{"formula": "HfRbCsI6", "sg": "F-43m, No. 216", "xc": "PBEsol", "density [g/cm³]": 5.076, "avg. NN distance r_NN [Å]": 3.104, "lattice parameter a [Å]": 11.49, "mean distance between the hafnium site and the 6 closest atoms [Å]": 2.830}
{"formula": "Ga3InSb4", "sg": "I-42m, No. 121", "case": "atomic ordering with Fmm2 symmetry", "xc": "r²SCAN", "density [g/cm³]": 5.546, "avg. NN distance r_NN [Å]": 2.682, "lattice parameter a [Å]": 6.243, "cell length c [Å]": 24.92}
{"formula": "Pb2SbBr", "sg": "P3m1, No. 156", "xc": "PBE", "density [g/cm³]": 6.470, "avg. NN distance r_NN [Å]": 3.128, "lattice parameter a [Å]": 4.611, "cell length c [Å]": 8.586, "mean distance between the bromine site and the 4 closest atoms [Å]": 3.242}
{"formula": "Sc2O3", "sg": "R3m, No. 160", "xc": "PBE", "density [g/cm³]": 3.648, "avg. NN distance r_NN [Å]": 2.067, "lattice parameter a [Å]": 3.421, "cell length c [Å]": 18.59, "mean first-shell distance at the Sc site [Å]": 2.130, "expt.": "Sc2O3 (cubic, Ia-3): density 3.86 g/cm³ (293 K)"}
{"formula": "FeTiSr2O6", "sg": "Fm-3m, No. 225", "xc": "r²SCAN", "remark": "doubtful: the run may have ended in a false, metastable or unconverged electronic or spin state", "density [g/cm³]": 5.483, "avg. NN distance r_NN [Å]": 2.062, "lattice parameter a [Å]": 7.687, "mean distance between the titanium site and the 6 closest atoms [Å]": 1.953}
{"formula": "half-Heusler BiNiSc", "case": "-2.4% (001) biaxial strain", "xc": "PBE", "density [g/cm³]": 8.790, "avg. NN distance r_NN [Å]": 2.678, "shortest Bi nearest-neighbour distance [Å]": 2.678, "longest Bi–X distance (X = first-shell neighbor) [Å]": 2.678, "lattice strain Δd/d_0 of the (001) planes [%]": 1.567}
{"formula": "HfTaSi", "sg": "P3212, No. 153", "xc": "r²SCAN", "density [g/cm³]": 12.19, "avg. NN distance r_NN [Å]": 2.785, "lattice parameter a [Å]": 5.046, "cell length c [Å]": 7.180, "mean distance between the hafnium site and the 10 closest atoms [Å]": 2.874}
{"formula": "VMoS2Te2", "sg": "P-6m2", "xc": "PBE+D3(BJ)", "density [g/cm³]": 6.578, "avg. NN distance r_NN [Å]": 2.540, "lattice parameter a [Å]": 3.308, "cell length c [Å]": 12.42, "mean distance between the vanadium site and the 6 closest atoms [Å]": 2.385}
{"formula": "SnZnN2", "sg": "Cm, No. 8", "xc": "PBE", "density [g/cm³]": 6.271, "avg. NN distance r_NN [Å]": 2.064}
{"formula": "Fe2SbTe", "sg": "P-6m2, No. 187", "xc": "PBEsol", "density [g/cm³]": 8.908, "avg. NN distance r_NN [Å]": 2.532, "lattice parameter a [Å]": 3.967, "cell length c [Å]": 4.939, "mean distance between the iron site and the 8 closest atoms [Å]": 2.569}
{"formula": "HgCs2Br4", "sg": "P21, No. 4", "xc": "PBEsol", "density [g/cm³]": 4.694, "avg. NN distance r_NN [Å]": 2.892, "lattice parameter a [Å]": 7.459, "unit-cell parameter b [Å]": 7.724, "cell length c [Å]": 10.29, "lattice angle β of the conventional cell [deg]": 110.2}
{"formula": "NaCl-type TmP", "xc": "PBEsol", "density [g/cm³]": 7.840, "avg. NN distance r_NN [Å]": 2.766, "lattice parameter a [Å]": 5.533, "mean distance between the phosphorus site and the 6 closest atoms [Å]": 2.766, "expt.": "density 7.669 g/cm³ (X-ray), a = 5.573 Å (NaCl type)"}
{"formula": "Hf3TiO8", "sg": "P-43m", "xc": "PBEsol", "density [g/cm³]": 9.370, "avg. NN distance r_NN [Å]": 1.988, "lattice parameter a [Å]": 5.014, "mean distance between the titanium site and the 4 closest atoms [Å]": 1.861}
{"formula": "In2Al2P3Bi", "sg": "Pm, No. 6", "xc": "PBEsol", "density [g/cm³]": 4.790, "avg. NN distance r_NN [Å]": 2.486, "lattice parameter a [Å]": 7.192, "unit-cell parameter b [Å]": 4.115, "cell length c [Å]": 7.264, "lattice angle β of the conventional cell [deg]": 109.2}
{"formula": "Nb2LiNaO6", "sg": "R32, No. 155", "xc": "PBEsol", "density [g/cm³]": 4.611, "avg. NN distance r_NN [Å]": 2.017, "lattice parameter a [Å]": 5.347, "cell length c [Å]": 13.61, "mean distance between the sodium site and the 12 closest atoms [Å]": 2.738}
{"formula": "Ga3In2Sb5", "sg": "R3m, No. 160", "xc": "PBEsol", "density [g/cm³]": 5.612, "avg. NN distance r_NN [Å]": 2.692, "lattice parameter a [Å]": 4.439, "cell length c [Å]": 54.48, "mean distance between the antimony site and the 4 closest atoms [Å]": 2.722}
{"formula": "TaSbS5", "sg": "Cmcm, No. 63", "xc": "PBE", "density [g/cm³]": 3.100, "avg. NN distance r_NN [Å]": 2.375, "lattice parameter a [Å]": 9.023, "unit-cell parameter b [Å]": 11.51, "cell length c [Å]": 9.555, "mean distance between the sulfur site and the 2 closest atoms [Å]": 2.462}
{"formula": "NaGeI3", "sg": "P21/m, No. 11", "xc": "PBE", "density [g/cm³]": 3.789, "avg. NN distance r_NN [Å]": 2.866, "lattice parameter a [Å]": 6.671, "unit-cell parameter b [Å]": 8.596, "cell length c [Å]": 7.941, "lattice angle β of the conventional cell [deg]": 113.5}
{"formula": "4H-Ag", "case": "initially P63/mmc", "xc": "PBEsol", "density [g/cm³]": 10.72, "avg. NN distance r_NN [Å]": 2.865, "lattice parameter a [Å]": 2.875, "cell length c [Å]": 9.343, "min. NN distance for Ag [Å]": 2.865, "expt.": "a = 2.886, c = 10 Å (diffraction); Ag (Fm-3m): density 10490 kg/m³ (>99% pure)"}
{"formula": "CdMgSSe", "sg": "P3m1", "xc": "PBE", "density [g/cm³]": 3.896, "avg. NN distance r_NN [Å]": 2.545, "lattice parameter a [Å]": 4.219, "cell length c [Å]": 13.70, "mean distance between the magnesium site and the 4 closest atoms [Å]": 2.547}
{"formula": "CoH", "sg": "Fm-3m, No. 225", "xc": "PBEsol", "density [g/cm³]": 8.197, "avg. NN distance r_NN [Å]": 1.824, "lattice parameter a [Å]": 3.649, "mean distance between the cobalt site and the 6 closest atoms [Å]": 1.824, "expt.": "a = 3.712 Å (powder, 95 K, neutron diffraction)"}
{"formula": "V6O7F5", "sg": "Amm2", "case": "Amm2 order with 43% unlike pairs", "xc": "PBEsol", "density [g/cm³]": 4.505, "avg. NN distance r_NN [Å]": 1.909, "lattice parameter a [Å]": 8.914, "unit-cell parameter b [Å]": 6.442, "cell length c [Å]": 6.580}
{"formula": "CuAu-ordered GaInSb2", "sg": "P-4m2, No. 115", "xc": "PBEsol", "density [g/cm³]": 5.652, "avg. NN distance r_NN [Å]": 2.704, "lattice parameter a [Å]": 4.458, "cell length c [Å]": 6.327, "mean distance between the antimony site and the 4 closest atoms [Å]": 2.735}
{"formula": "InBN2", "sg": "P-62m, No. 189", "xc": "rev-vdW-DF2", "density [g/cm³]": 5.087, "avg. NN distance r_NN [Å]": 1.638, "lattice parameter a [Å]": 5.277, "mean distance between the indium site and the 3 closest atoms [Å]": 2.040}
{"formula": "Ti2RbCP", "sg": "P4mm, No. 99", "xc": "PBEsol", "density [g/cm³]": 3.296, "avg. NN distance r_NN [Å]": 2.340, "lattice parameter a [Å]": 4.038, "cell length c [Å]": 6.927, "mean first-shell distance at the Rb site [Å]": 3.000}
{"formula": "SnZnAg2Li4", "sg": "R3m, No. 160", "xc": "PBEsol", "density [g/cm³]": 5.557, "avg. NN distance r_NN [Å]": 2.697, "lattice parameter a [Å]": 4.488, "cell length c [Å]": 21.97, "mean distance between the tin site and the 8 closest atoms [Å]": 2.792}
{"formula": "Ga3InTe4", "sg": "P3m1, No. 156", "xc": "PBE+D3(BJ)", "density [g/cm³]": 5.543, "avg. NN distance r_NN [Å]": 2.628, "lattice parameter a [Å]": 4.130, "cell length c [Å]": 16.92, "mean distance between the tellurium site and the 3 closest atoms [Å]": 2.726}
{"formula": "MoTaN2", "sg": "Imm2, No. 44", "xc": "PBE", "density [g/cm³]": 11.97, "avg. NN distance r_NN [Å]": 2.190, "lattice parameter a [Å]": 2.933, "unit-cell parameter b [Å]": 5.731, "cell length c [Å]": 5.035, "mean distance between the molybdenum site and the 6 closest atoms [Å]": 2.217}
{"formula": "Ga2TeSe", "sg": "P3m1", "case": "P3m1 order with 33% unlike pairs", "xc": "PBE+D3(BJ)", "density [g/cm³]": 5.284, "avg. NN distance r_NN [Å]": 2.517, "lattice parameter a [Å]": 3.939, "cell length c [Å]": 32.37}
{"formula": "NbHf2O6", "sg": "P-3m1, No. 164", "xc": "r²SCAN", "density [g/cm³]": 9.574, "avg. NN distance r_NN [Å]": 2.168, "lattice parameter a [Å]": 3.536, "cell length c [Å]": 8.743, "mean distance between the niobium site and the 8 closest atoms [Å]": 2.165}
{"formula": "LiF", "sg": "Fm-3m, No. 225", "case": "uniaxially strained by +0.8% along [001]", "xc": "PBEsol", "density [g/cm³]": 2.685, "avg. NN distance r_NN [Å]": 1.995, "shortest Li nearest-neighbour distance [Å]": 1.995, "longest Li–X distance (X = first-shell neighbor) [Å]": 2.015, "mean lateral strain ε_lat [%]": -0.205, "expt.": "unstrained LiF (rock-salt, Fm-3m): density 2.6 g/cm³"}
{"formula": "BaSnF6", "sg": "R-3", "xc": "PBE", "density [g/cm³]": 3.364, "avg. NN distance r_NN [Å]": 2.081, "lattice parameter a [Å]": 6.271, "cell length c [Å]": 16.09, "mean distance between the barium site and the 6 closest atoms [Å]": 2.621}